{"formula": "Mg2SnGeO6", "sg": "#146", "xc": "AM05", "computed E_gap [eV]": 2.21}
{"formula": "InGa3O6", "sg": "#148", "xc": "HSE06 hybrid DFT", "computed E_gap [eV]": 3.44, "measured": "(In0.25Ga0.75)2O3 (alloy): band gap = 4.55 eV (film)"}
{"formula": "Ti3SiO8", "sg": "#12", "case": "biaxially strained by +1.6% in the (001) plane", "xc": "HSE06 hybrid DFT", "computed E_gap [eV]": 2.89}
{"formula": "NaLiBi2O6", "sg": "R3", "xc": "r2SCAN meta-GGA", "computed E_gap [eV]": 0.75}
{"formula": "GaAl3N4", "sg": "#115", "case": "at a pressure of 20 GPa", "xc": "DFT (PBEsol)", "computed E_gap [eV]": 3.14, "measured": "Al0.75Ga0.25N (alloy, wurtzite, P63mc): band gap = 5.25 eV (film, 300 K, deep-UV photoluminescence)"}
{"formula": "bromellite (BeO)", "xc": "WC", "computed E_gap [eV]": 7.48, "measured": "band gap = 10.6 eV"}
{"formula": "3R-GaSe", "xc": "GW (G0W0 from PBE)", "computed E_gap [eV]": 1.96, "measured": "band gap = 2.0 eV"}
{"formula": "ZrTiO4", "sg": "Pmn21", "xc": "r2SCAN meta-GGA", "computed E_gap [eV]": 3.83, "measured": "ZrTiO4 (alloy, Pbcn): band gap = 3.65 eV (diffuse reflectance at room temperature)"}
{"formula": "Si5CGe4", "sg": "#160", "case": "+2% [0001] uniaxial strain", "xc": "r2SCAN meta-GGA", "computed E_gap [eV]": 0.00}
{"formula": "KLaSn2O6", "sg": "#121", "xc": "HSE06@PBE", "computed E_gap [eV]": 3.37}
{"formula": "kalsilite (KAlSiO4)", "sg": "P63", "xc": "HSE06@PBE", "computed E_gap [eV]": 6.19}
{"formula": "zinc-blende AlAs", "sg": "F-43m", "xc": "HSE06 hybrid DFT", "computed E_gap [eV]": 2.13, "measured": "band gap = 2.15 eV (zincblende, 298 K)"}
{"formula": "La2TiRuO6", "sg": "#123", "case": "at a pressure of 4 GPa", "xc": "SCAN", "computed E_gap [eV]": 0.00}
{"formula": "orthorhombic KNbO3", "case": "strained +2.25% in shear between [100] and [010]", "xc": "GW (G0W0 from PBE)", "computed E_gap [eV]": 3.18}
{"formula": "ZrNb2CN2", "sg": "#71", "case": "in the TaNb2CN2 lattice", "xc": "DFT-LDA", "computed E_gap [eV]": 0.00}
{"formula": "LiSbTi2S6", "sg": "#146", "xc": "r2SCAN meta-GGA", "remark": "doubtful: the k-points may have missed a band edge, or a crossing of bands", "computed E_gap [eV]": 0.65}